Crystal & Space group & Case & lab value & Functional & Remark & Result \\
\hline
ordered MgSn0.5Ge0.5O2 & Cm, #8 & -1% uniaxial strain along [100] & - & DFT-LDA & doubtful & directionally averaged hole effective mass (harmonic mean) 0.655 m0 \\
magnesium sulfide & P6_3mc, #186 & - & MgS (Fm-3m): highest zone-centre phonon = 240 cm⁻¹ (infrared spectroscopy) & GGA-PBEsol & without LO-TO splitting & top zone-centre optical mode 416 cm⁻¹ \\
Hg2TeS & Fmmm & at 4 GPa & - & PET-OMat-S (machine-learned potential) & - & average volume per atom 25 Å^3/atom \\
Fe2Ge3 & P-4c2, #116 & - & - & r²SCAN & - & average volume per atom 13 Å^3/atom \\